DFT results

* cubic double perovskite TaAlSr₂O₆: HSE06+BSE binding energy of the first direct exciton 0.732 eV, index of refraction n at a wavelength of 589 nm accounting for electron-hole attraction 2.116
* GaCo₃Mn₂ [Cmmm, #65]: HISS (remark: doubtful: it relaxed to a cell whose proportions differ from the given one's by over 8%) net magnetization 2.29 μB/atom
* ScAgSiSn [Pmmm]: LAK DOS within ~0.2 eV of EF 0.412 states/eV per atom, ⟨vF⟩ 6.897 10⁵ m/s
* Sn₂TiMg₅ [C222, #21]: DFT (r2SCAN) net magnetization 0.20 μB/atom
* Cd₄S₃Te [R3m, #160]: r2SCAN+SOC V/N 27.6 Å3/atom
* Sn₂HfO₆ [Cm, #8]: DFT-PBEsol ΔEf -2.26 eV/atom
* PdSrP [I4₁md, #109], -1.5% strain along [100], no Poisson relaxation: DFT-PBEsol (remark: without LO-TO splitting) maximum zone-center phonon frequency (no LO-TO splitting) 321 1/cm
* AuTa₃ [P4/mmm, #123]: DFT-PBEsol elastic constant C13 179.4 GPa, elastic constant C33 259.2 GPa, elastic constant C44 78.79 GPa, ν (Hill average) 0.367, polycrystalline longitudinal sound velocity 4.097 km s⁻¹, polycrystalline transverse sound velocity 1.877 km s⁻¹
* MgHgZn2S4 [R3m], +2.4% biaxial strain in the (0001) plane, other dimensions held: DFT-PBEsol calculated direct band gap 0.816 eV
* GaHg₂CuSe₄ [I4̄, #82], applied [110]–[001] shear of +0.75%: hybrid DFT (HSE06) calculated E_gap 0.46 eV
* Ti₂NbSiC₄ [P3m1, #156]: DFT-PBEsol lowest q = 0 optical phonon frequency ν_opt (minus sign if imaginary) 77.37 1/cm
* PbZnP₂ [I4̄2d, #122]: DFT-PBEsol elastic constant C44 44.74 GPa, ν (Hill average) 0.277, polycrystalline longitudinal sound velocity 4.299 km s⁻¹, polycrystalline transverse sound velocity 2.388 km s⁻¹, elastic Debye temperature θD 276.4 K
* L12 Co₃Ta [Pm3̄m, #221], ε_biax = -0.75% in the (001) plane: EAM (force field) V/N 12.3 Å3/atom [experiment: unstrained Co3Ta (Pm-3m): volume = 12.36 Å³/atom (diffraction)]
* NbW2Mo2C5 [P3m1]: DFT-PBEsol DOS within ~0.2 eV of EF 0.286 states/eV per atom, VRH shear modulus G 233.8 GPa, VRH Young's modulus 578.1 GPa, elastic constant C11 627.5 GPa, elastic constant C12 237.0 GPa, elastic constant C13 173.4 GPa
* NaLuRuH6 [F-43m]: PET-OMAD-S (machine-learned potential) ΔEf -0.40 eV/atom
* Y4S3O4 [Amm2]: DFT-PBEsol (remark: without LO-TO splitting) maximum zone-center phonon frequency (no LO-TO splitting) 562 1/cm